Calculated properties

formula & space group & system & expt. & method & remark & result \\
\hline
B4N3P & P-6m2 & - & - & PBE+D3(BJ) & without LO-TO splitting & highest optical phonon frequency at Γ 1660 cm-1 \\
La2PbSnO6 & R-3 & -1% biaxial strain in the (0001) plane & - & MACE-MPA-0+D3(BJ) (machine-learned potential) & - & elastic strain energy 2.518 meV/atom; mean biaxial stress (tension positive) -2.505 GPa \\
MnS & Cmc21 & +3% shear strain between [100] and [010] & unstrained MnS (Fm-3m): ordered moment 4.54 μB (powder, for Mn, 4.2 K, neutron diffraction) & PBEsol & - & highest spin moment of any atom 3.875 Bohr magnetons; elastic strain energy 0.664 meV/atom; shear stress τ 0.366 GPa \\
full-Heusler Ni2MnGe & - & - & - & PBEsol & - & net magnetic moment μ 0.95 Bohr magnetons per atom \\
Al2In4P3As3 & Pmm2 & - & - & r²SCAN+D3(BJ) & - & hole conductivity effective mass (directional harmonic mean) 0.199 m0 \\
Al3Sc3In2N8 & Cm & on the lattice of In2Ga3Al3N8 & - & PBE & - & nearest-neighbor distance averaged over all atoms 1.940 angstrom; mean bond length between the Sc site and its 4 nearest neighbours 2.032 angstrom \\
L12 Zn3Ti & Pm-3m & - & a = 3.94 Å (cubic) & PBEsol & - & density 7.108 g/cc; nearest-neighbor distance averaged over all atoms 2.721 angstrom; unit-cell parameter a 3.849 angstrom; mean bond length between the Zn site and its 12 nearest neighbours 2.721 angstrom \\
Cu2ZnSnSe4 & I-42m & +3% biaxial strain in the (001) plane & - & PBE & doubtful & (001) out-of-plane strain -3.855 % \\
Zr3NbSe8 & Pmm2 & - & - & PBE+D3(BJ) & - & cell volume per atom 23.5 A^3/atom \\
Ca3NBi & Pm-3m & on the lattice of Sr3NBi & - & r²SCAN & - & lowest optical phonon frequency at Γ (imaginary shown as negative) 53.50 cm-1 \\
D022 Al3Hf & I4/mmm & - & a = 3.893, c = 8.925 Å (D022) & PBE & - & unit-cell parameter a 3.948 angstrom; c-axis length 8.903 angstrom; density 6.210 g/cc; nearest-neighbor distance averaged over all atoms 2.791 angstrom \\
ZnCa2H6 & I4/mmm & - & - & PBEsol & without LO-TO splitting & highest optical phonon frequency at Γ 1409 cm-1 \\